Computed values

formula & symmetry & case & method & remark & mean atomic volume [Å3/atom] & observed \\
\hline
33R-silicon carbide & No. 160 & - & MEAM (force field) & - & 10 & SiC (P3m1): volume = 10.34 Å³/atom (diffraction) \\
Mo₈Cr & No. 139 & -1% (001) biaxial strain & r2SCAN & - & 15 & - \\
HfTi3CrC5 & R3m & - & SCAN+rVV10 & - & 10 & - \\
L10 VRh & - & uniaxially strained by +2% along [100] & HISS & - & 13 & unstrained VRh (P4/mmm): volume = 13.58 Å³/atom (diffraction) \\
ZrTi2Pt & Ama2 & - & r2SCAN+rVV10 & - & 17 & - \\
Hf7AlC2N2 & Pmm2 & at 8 GPa & r2SCAN & - & 15 & - \\
PbHgSe₂ & No. 164 & - & PBEsol & - & 26 & - \\
Hf₂W₂C₃ & No. 12 & - & r2SCAN & - & 13 & - \\
WAu3 & Pmmn & +1.5% uniaxial strain along [010] & HSE06 & - & 17 & - \\
manganese dihydride & No. 139 & P = 15 GPa & SevenNet-l3i5 (machine-learned potential) & not the ground state & 5 & - \\
NbW₂CoAl₂ & No. 51 & - & r2SCAN+rVV10 & - & 15 & - \\
Ca₄Ga₃Ge & No. 25 & - & SevenNet-0 (machine-learned potential) & - & 26 & - \\
W3S2Se2Te2 & P3m1 & - & HSE06+D3(BJ) & - & 20 & - \\
Ru₂IrCo₃Ni₂ & No. 47 & - & PET-OMat-S (machine-learned potential) & - & 12 & - \\
KNaCu₂TeSe & No. 164 & - & r2SCAN & - & 24 & - \\
Co₃Pt₄Cu₅ & No. 156 & uniaxially strained by -1.5% along [112̄0] & r2SCAN & - & 13 & - \\
C2H6N10O2 & P-1 & -2% biaxial strain in the (001) plane & rVV10 & - & 8 & unstrained C2H6N10O2 (P-1): volume = 8.77 Å³/atom (298 K, diffraction) \\
Cd₇PbS₇Se & No. 160 & - & PBEsol & - & 26 & - \\
LuSeO3F & P-1 & - & PET-OMat-S (machine-learned potential) & doubtful & 16 & - \\
CuTi₂Te₄ & No. 12 & - & r2SCAN & - & 24 & - \\
Zn3N2 & P-3m1 & - & LDA & - & 10 & - \\
LaRhIn₄Si₂ & No. 123 & - & HSE06 & - & 22 & - \\
ZrSn₂PtS₈ & No. 156 & - & rev-vdW-DF2 & - & 22 & - \\
Zn₄HgSeTe₄ & No. 1 & +0.8% (001) biaxial strain & r2SCAN & - & 29 & - \\
Hf₂ScN & No. 194 & +1.5% (101̄0) biaxial strain & PBEsol & - & 18 & - \\
Ba₃La₆CoCu₂ & No. 162 & P3̄1m-ordered, unlike-pair fraction 33% & r2SCAN+rVV10 & - & 38 & - \\
Cd₂AuZn₃ & No. 166 & -1% (0001) biaxial strain & SevenNet-l3i5 (machine-learned potential) & - & 18 & - \\
Al3B4P5As2 & Imm2 & - & mBEEF & - & 16 & - \\
Sc4Te3Se & Cmmm & +2.4% uniaxial strain along [100] & PBEsol & - & 23 & - \\
La₂FeTe & No. 166 & - & PBEsol & - & 28 & - \\
Hf₃VN & No. 221 & - & WC & - & 17 & - \\
RbKHgSb & No. 186 & - & MS-B86bl & - & 41 & - \\